First-principles data

Crystal & Symmetry & System & Method & Result & measured \\
\hline
La2YO3 & P-3m1 & - & r2SCAN & elongation of the Wulff shape 1; flatness of the Wulff construction 1.05; Wulff area fraction of the main facet family 57 %; Wulff-averaged surface energy 0.976 J/m²; energy of formation for a particle 5 nanometres in size -2.955 eV atom⁻¹; particle sphericity from the Wulff construction 0.92 & - \\
cubic ScRu$_2$Sn & Fm-3m & - & r2SCAN+rVV10 & volumetric mass density 9.44 g/cm3; energy relative to competing phases -35 meV per atom; energy of cohesion 5.82 eV atom⁻¹; DOS at the Fermi level 0.90 per eV per atom & - \\
tetragonal AgCuCdSiTe$_4$ & I-4 & - & r2SCAN+rVV10 & volume 29.2 Å^3/atom & - \\
cubic LiPdIn$_2$(110) & Fm-3m & - & the study of adsorption in HSE06+D4 (starting from r2SCAN's structures) & HSE06-D4 E$_{ad}$ of H 0.01 eV; HSE06-D4 E$_{ad}$ of S -1.91 eV; hydrogen adsorption energy minus sulfur adsorption energy using HSE06 with the D4 dispersion correction 1.92 eV & - \\
delafossite CuInO2 & R-3m & - & r2SCAN & volume 13.7 Å^3/atom & volume 13.60 Å³/atom (diffraction) \\
MgHg4S5 & I-4m2 & interstitial H & the study of a defect in HSE06 (with r2SCAN+rVV10's lattice and size correction) & HSE06 ΔE$_{form}$(H_i, q = +1) at the top of the valence band with the chemical potential taken from H$_2$ gas 0.04 eV & - \\
trigonal Ta$_8$Nb$_8$C$_6$F & P3m1 & non-spin-polarized & r2SCAN & volume 14.7 Å^3/atom & - \\
Sb3AsTe3 & R3m & - & r2SCAN & volumetric mass density 6.21 g/cm3; energy relative to competing phases 35 meV per atom; energy of cohesion 2.52 eV atom⁻¹ & - \\